DFT results

PBEsol gives ordered In1.5Al0.5O3 (space group R3, rhombohedral) (remark: doubtful) a harmonic average of the effective mass of holes over crystal directions of 2.501 m_0.

GFN1-xTB (tight binding) predicts that GaAs (gallium monoarsenide) (-0.75% biaxial strain in the (110) plane) has an atomic volume of 23.9 Å^3/atom. As measured, unstrained GaAs (F-43m) has a volume of 22.59 Å³/atom (diffraction).

GW (G₀W₀@PBEsol) gives ordered Zr0.5Ti0.5O2 (space group Cmmm, orthorhombic) (+2% biaxial strain in the (001) plane) a computed E_g of 3.44 eV. In experiments on unstrained Zr0.5Ti0.5O2 (alloy, Pbcn), the band gap is 3.65 eV (diffuse reflectance at room temperature).

PBE predicts that ordered TiGe0.25Si0.75 (space group R3, rhombohedral) has an atomic volume of 15.6 Å^3/atom.

Tersoff (force field) predicts that Si (elemental silicon) (at 8 GPa) has an isotropic shear modulus μ (Hill approximation) of 50.95 GPa, a Young's modulus (Voigt–Reuss–Hill average) of 135.2 GPa, a c11 of 172.7 GPa, a c12 of 109.5 GPa and a c44 of 70.20 GPa. As measured, Si (Fd-3m) at ambient pressure has a shear modulus of 66.7 GPa (298 K, Voigt-Reuss-Hill average) and a Young's modulus of 163 GPa (single crystal, listed for {111} crack plane). As measured, Si (cubic, Fd-3m) at ambient pressure has a C12 of 63.94 GPa (single crystal, 298 K). As measured, Si (diamond, Fd-3m) at ambient pressure has a C11 of 166 GPa (single crystal, pure) and a C44 of 79.6 GPa (single crystal, pure).

PBE+D3(BJ) predicts that TiPtSe4 (space group P2/m, monoclinic) has a lattice parameter a of 5.630 Å, a length of lattice vector b of 3.643 Å, a c of 6.052 Å, a density ρ of 7.478 g/cm^3, a mean nearest-neighbour distance of 2.539 Å and a conventional unit cell angle β of 91.61 degrees.

rSCAN gives CaGe2SiS5 (space group Cm, monoclinic) an effective mass of electrons of 1.33 m_0.

optB88-vdW gives MgCrO4 (magnesium chromate(VI)) (space group Cmcm, orthorhombic) (+2% uniaxial strain along [001]) (remark: doubtful) a harmonic average of the effective mass of holes over crystal directions of 2.054 m_0.

HSE06@PBE predicts that Ba2PbSnF8 (space group P4mm) has a computed E_g (direct) of 4.281 eV.

PW91 predicts that Sr2ZrHfO6 (space group P4mm) (remark: doubtful: it includes the strain energy of another functional's geometry) has an energy difference ΔE with respect to the Amm2 phase of 0.21 meV/atom.

rigid-ion Morse (force field) predicts that ordered Zn2Ge0.5Si0.5O4 (space group P3m1, trigonal) has a B_0 of 115 GPa.

PBEsol predicts that ordered Hf0.5Zr0.25Ti0.25N (space group P2/m, monoclinic) (+2% biaxial strain in the (001) plane) has an atomic volume of 11.3 Å^3/atom.

PBEsol predicts that ordered NiSi0.75Ge0.25 (space group Pm, monoclinic) (+2% uniaxial strain along [100]) has an atomic volume of 12.2 Å^3/atom.

PBEsol gives Li4BaMgSi2 (space group Pmm2, orthorhombic) (-3.6% biaxial strain in the (100) plane, other dimensions held) a mean nearest-neighbour distance of 2.656 Å, a minimum first-shell distance around Mg of 2.875 Å and a distance from Mg to its farthest first-shell neighbor of 3.280 Å.

TPSS predicts that ordered In0.25Ga0.75N (space group P3m1, trigonal) has a harmonic average of the effective mass of holes over crystal directions of 0.315 m_0.

PBEsol gives PdSe (palladium monoselenide) (space group Fm-3m, cubic) an atomic volume of 17.6 Å^3/atom. Experimentally, PdSe (P42/mbc) has a volume of 19.50 Å³/atom (153 K, diffraction).

PBEsol gives a sheet of Zr3Cl4F2 (+1.5% uniaxial strain in its plane, at right angles to a shortest lattice vector, other dimensions held) a conduction band minimum below the vacuum level of 2.92 eV.

HSE06 predicts that ordered InP0.2As0.8 (space group R3m, rhombohedral) has a computed E_g (direct) of 0.535 eV.

PBEsol gives CaSnO3 (space group R-3) (+1% uniaxial strain along [0001]) a total (electronic + ionic) dielectric constant of 10.9. When unstrained CaSnO3 (perovskite, Pnma) is measured, the static permittivity is 14 (ceramic, 293 K, at 1 MHz).

HSE06@PBE predicts that InGa2Al3N6 (space group Cm, monoclinic) has a computed E_g of 3.24 eV.

PBEsol+D3 predicts that 3C-carborundum (space group F-43m, cubic) (+1% biaxial strain in the (001) plane) has a harmonic average of the effective mass of holes over crystal directions of 0.541 m_0, an energy relative to the unstrained structure of 2.784 meV/atom and an average in-plane stress (tensile positive) of 4.199 GPa. In experiments on unstrained SiC (3C, F-43m), the hole mass is 0.45 m_e.

HSE06@PBE predicts that rutile tin(IV) oxide (space group P4_2/mnm, tetragonal) has a computed E_g of 2.75 eV. Measurements on SnO2 (P42/mnm) find a band gap of 3.6 eV (300 K, optical).

PBEsol gives ZrV2 (space group Fd-3m) (on the lattice of ZrFe2) a B_0 of 249 GPa.

PBE predicts that Ta2O5 (space group Cmmm) (+3% uniaxial strain along [001]) (remark: doubtful) has an energy relative to the unstrained structure of 24.25 meV/atom.